DFT results

According to PBEsol, Nb11W (Immm, No. 71) (at 10 GPa) has a cell volume per atom of 16.5 Å³ per atom.

At the MACE-MPA-0 (machine-learned potential) level, Mn5In (Cmmm, No. 65) (uniaxial [010] strain of -2%) shows a cell volume per atom of 13.1 Å³ per atom.

According to r2SCAN, CrAl12 (Im-3, No. 204) has a cell volume per atom of 15.9 Å³ per atom.

At the PET-OMat-S (machine-learned potential) level, BaCuZnGe2 (I-4m2) shows a cell volume per atom of 21.3 Å³ per atom.

At the HISS level, GePb2C2Sn (I-4m2, No. 119) shows a cell volume per atom of 21.5 Å³ per atom.

At the PET-OMAD-S (machine-learned potential) level, Cs4CdZnGe2 (C2/m, No. 12) (-1.5% equibiaxial strain in (001)) shows a cell volume per atom of 37.5 Å³ per atom.

At the PBEsol level, Mn2PtPdNi2 (P4/mmm) (at 4 GPa) shows a cell volume per atom of 12.7 Å³ per atom.

At the PET-OMAD-S (machine-learned potential) level, Mg4IrPtAl2 (P-6m2, No. 187) (at 6 GPa) shows a cell volume per atom of 16.5 Å³ per atom.

According to r2SCAN, MoMnAs (P4/nmm) has a cell volume per atom of 15.6 Å³ per atom.

At the r2SCAN level, Fe3Si (Fm-3m) (-4.5% uniaxial strain along [111]) (remark: doubtful) shows a cell volume per atom of 10.8 Å³ per atom. Experiment gives unstrained Fe3Si (Fm-3m) a volume of 11.24 Å³/atom (diffraction).

According to PBEsol, gurimite (Ba3V2O8) (+2% equibiaxial strain in (0001)) has a cell volume per atom of 15.9 Å³ per atom. Experimentally, unstrained Ba3V2O8 (R-3m) has a volume of 15.70 Å³/atom (diffraction).

According to PBEsol, Pd3Ni5 (P4/mmm, No. 123) has a cell volume per atom of 12.1 Å³ per atom.

According to r2SCAN, Sc2Cu2Ga (P4/mbm, No. 127) has a cell volume per atom of 16.8 Å³ per atom.

At the r2SCAN+rVV10 level, MnPbSb2O8 (Cmmm, No. 65) shows a cell volume per atom of 12.4 Å³ per atom.

At the PBEsol level, Mn2Fe3Pd2Ni3 (P4/mmm) shows a cell volume per atom of 12.1 Å³ per atom.

At the PET-OMat-S+D3(BJ) (machine-learned potential) level, C16H8N2 (P-1, No. 2) (at 1 GPa) shows a cell volume per atom of 9.5 Å³ per atom. Measurements on C16H8N2 (P-1) at ambient pressure find a volume of 10.40 Å³/atom (293 K, diffraction).

At the rev-vdW-DF2 level, HfSnPt2S8 (P2/m, No. 10) shows a cell volume per atom of 20.6 Å³ per atom.

According to r2SCAN, Mn6Fe3Co2Ni (Cm, No. 8) has a cell volume per atom of 10.1 Å³ per atom.

At the r2SCAN+D3(BJ)-ATM level, Zr3TiPd12 (P-3m1, No. 164) shows a cell volume per atom of 15.6 Å³ per atom.

At the MS2 level, 9R-ZnS (R3m, No. 160) shows a cell volume per atom of 19.5 Å³ per atom. As measured, ZnS (10-layer polytype, P63mc) has a volume of 19.76 Å³/atom (diffraction).

At the rVV10 level, Pd2TeSeO6 (Cm, No. 8) (uniaxial [010] strain of +1%) shows a cell volume per atom of 15.2 Å³ per atom.

At the HSE06 level, Y3FeMg5 (P-62m, No. 189) (remark: not the ground state) shows a cell volume per atom of 25.4 Å³ per atom.

At the r2SCAN level, NiGe2 (Cmce) (+1% biaxial strain in the (010) plane) shows a cell volume per atom of 15.0 Å³ per atom.

According to PBEsol, TiTaGaC (P-3m1, No. 164) has a cell volume per atom of 13.7 Å³ per atom.